{"compound": "indium monotelluride", "space_group": "P6_3/mmc", "system": "[11-20] axis strained uniaxially by -0.8%", "method": "CHGNet 0.3.0+D3(BJ) (machine-learned potential)", "average volume per atom [A^3/atom]": 35.0, "experimental value": "unstrained InTe (Fm-3m): volume = 29.22 Å³/atom (diffraction)"}
{"compound": "TaNb2AsP2", "space_group": "Cm", "method": "DFT-PBEsol", "remark": "doubtful: it includes the strain energy of another functional's geometry", "formation energy per atom [eV per atom]": -0.94}
{"compound": "ordered AlTa0.5Nb0.5N2O", "space_group": "P1", "system": "(001) biaxial strain, ε∥ = +2%, ε⊥ = 0", "method": "DFT-PBE", "conduction-band effective mass [m_e]": 2.79}
{"compound": "ordered In0.5Ga0.5S", "space_group": "P-6m2", "method": "HSE06@PBE", "calculated Eg [eV]": 1.78}
{"compound": "Ga2AlSb3", "space_group": "Cm", "method": "MACE-MPA-0 (machine-learned potential)", "average volume per atom [A^3/atom]": 29.8}
{"compound": "MnNi4Ge3", "space_group": "I4/mmm", "method": "DFT-PBEsol", "remark": "doubtful", "electronic density of states near the Fermi level (within about 0.2 eV) [states/eV per atom]": 1.197}
{"compound": "ordered Sc0.5Ga0.375Al0.125N", "space_group": "Pm", "method": "PET-OMAD-S (machine-learned potential)", "remark": "without LO-TO splitting", "highest Γ-point phonon frequency [1/cm]": 708}
{"compound": "ordered Ga0.5Al0.5Sb", "space_group": "P3m1", "method": "DFT-PBEsol", "ρ_calc [g/cm³]": 4.881, "average nearest-neighbour interatomic distance [Å]": 2.655, "a-axis length [Å]": 4.329, "lattice constant c [Å]": 7.131, "avg. NN distance at the Sb site (4 neighbors) [Å]": 2.659}
{"compound": "PdCo", "space_group": "Fd-3m", "method": "DFT-PBE", "formation energy per atom [eV per atom]": 0.10}
{"compound": "MnMgTe2", "space_group": "Cm", "method": "DFT-PBEsol", "highest spin magnetic moment among all atomic sites [μ_B]": 4.129}
{"compound": "cubic perovskite rubidium lead iodide", "method": "AM05", "average volume per atom [A^3/atom]": 50.5}
{"compound": "BeGeBi2", "space_group": "R3m", "method": "DFT (LDA)", "formation energy per atom [eV per atom]": 0.26}
{"compound": "ditungsten carbide", "space_group": "Pnnm", "method": "DFT-PBEsol", "average volume per atom [A^3/atom]": 12.3}
{"compound": "PdPtSe2S2", "space_group": "P2_1", "method": "DFT (LDA)", "remark": "doubtful: it relaxed to a cell whose proportions differ from the given one's by over 8%", "formation energy per atom [eV per atom]": -0.28}
{"compound": "ZnMnS2", "space_group": "Cm", "method": "DFT-PBEsol", "highest spin magnetic moment among all atomic sites [μ_B]": 3.889}
{"compound": "ordered Rb0.5K0.5DyS2", "space_group": "C2/m", "method": "DFT-PBE", "net spin moment [μB per atom]": 1.25}